Simulation summary

## hexagonal AuYO<sub>2</sub> (P6<sub>3</sub>/mmc, no. 194)
LDA+U results
low-frequency dielectric constant: 12

## monoclinic Ga<sub>4</sub>CdZnO<sub>8</sub> (C2/m, no. 12)
PBEsol results
remark: doubtful
low-frequency dielectric constant: 13

## trigonal ScF<sub>3</sub> (P-3m1, no. 164)
PBEsol results
low-frequency dielectric constant: 21

## monoclinic Zn<sub>2</sub>Sb<sub>2</sub>O<sub>7</sub> (C2/m, no. 12)
PBEsol results
low-frequency dielectric constant: 12

## rhombohedral NbLaBa<sub>2</sub>O<sub>6</sub> (R-3, no. 148), +1.6% equibiaxial strain in (0001), other strain components zero
PBEsol results
low-frequency dielectric constant: 77
lab value: unstrained NbLaBa2O6 (C2/m): static permittivity = 45 (Hakki-Coleman resonator)

## trigonal K<sub>6</sub>OPo<sub>2</sub> (P-3m1, no. 164)
PBEsol results
remark: doubtful
low-frequency dielectric constant: 10

## monoclinic K<sub>4</sub>SiCN<sub>4</sub> (C2/m, no. 12)
r2SCAN results
low-frequency dielectric constant: 7

## SrSb2SnO6 (R3), +3% uniaxial strain along [0001]
PBEsol results
low-frequency dielectric constant: 9

## Cd2Be2S3Se (Pmm2)
r2SCAN results
low-frequency dielectric constant: 9

## monoclinic BaAuNaTeSe (P2, no. 3), ε_[010] = -1.6%, uniaxial
r2SCAN results
low-frequency dielectric constant: 11

## orthorhombic ZnNa<sub>2</sub>SiS<sub>2</sub>Se<sub>2</sub> (Fmm2, no. 42)
r2SCAN results
low-frequency dielectric constant: 7

## tetragonal K<sub>2</sub>SbO<sub>3</sub>F (I4mm, no. 107)
r2SCAN results
low-frequency dielectric constant: 8

## hexagonal LaFrS<sub>2</sub> (P6<sub>3</sub>/mmc, no. 194), at the lattice parameters of FrLuS<sub>2</sub>
r2SCAN results
low-frequency dielectric constant: 11

## monoclinic AuSrO<sub>2</sub> (C2/m, no. 12)
PBEsol results
low-frequency dielectric constant: 15

## rhombohedral LaSrPSe (R3m, no. 160)
PBEsol results
remark: doubtful
low-frequency dielectric constant: 20

## tetragonal SnGa<sub>2</sub>MgN<sub>4</sub> (I-42m, no. 121)
r2SCAN results
low-frequency dielectric constant: 10